Simulation summary

Experimentally, CrBr3 (R-3) has a formation enthalpy of -432.6 kJ/mol (298.15 K). We ran vdW-DF-cx on CrBr3 (R-3) and found that its ΔEf is -0.78 eV per atom. We ran DFT-PBE on titanium trisulfide (TiS3) (P21/m) and found that its ΔEf is -0.98 eV per atom. When silver tantalate (AgTaO3) (R3c) is calculated with DFT (LDA), the ΔEf is -2.24 eV per atom. When lanthanum tetraboride (LaB4) (P4/mbm) is calculated with vdW-DF2, the ΔEf is -0.50 eV per atom. When GdRh2Si2 (I4/mmm) is calculated with PBE+D3, the ΔEf is -1.17 eV per atom. Experimentally, KF (Fm-3m) has a formation enthalpy of -568.6 kJ/mol (298 K). When rock-salt potassium fluoride is calculated with BEEF-vdW, the ΔEf is -2.87 eV per atom. In experiments on BaI2 (Pnma), the formation enthalpy is -605 kJ/mol (298 K). We ran rVV10 on orthorhombic barium iodide (Pnma) and found that its ΔEf is -1.85 eV per atom. In experiments on NiCl2 (R-3m), the formation enthalpy is -1.056 eV/atom (298 K). When CdCl2-type nickel chloride is calculated with DFT (LDA), the ΔEf is -0.76 eV per atom. When KTP-type thallium titanyl phosphate is calculated with DFT-r2SCAN, the ΔEf is -2.57 eV per atom. When PbBi2S4 (Pnma) is calculated with DFT (LDA), the ΔEf is -0.46 eV per atom. In the lab, MgF2 (P42/mnm) shows a formation enthalpy of -1120 kJ/mol, or -3.87 eV/atom (298 K). When sellaite (magnesium fluoride) is calculated with revTPSS, the ΔEf is -3.51 eV per atom. Measurements on Li2MoO4 (R-3) find a formation enthalpy of -1520 kJ/mol (298.15 K, National Bureau of Standards evaluation of thermochemical measurements). When lithium molybdate (Li2MoO4) (R-3) is calculated with optB86b-vdW, the ΔEf is -2.29 eV per atom.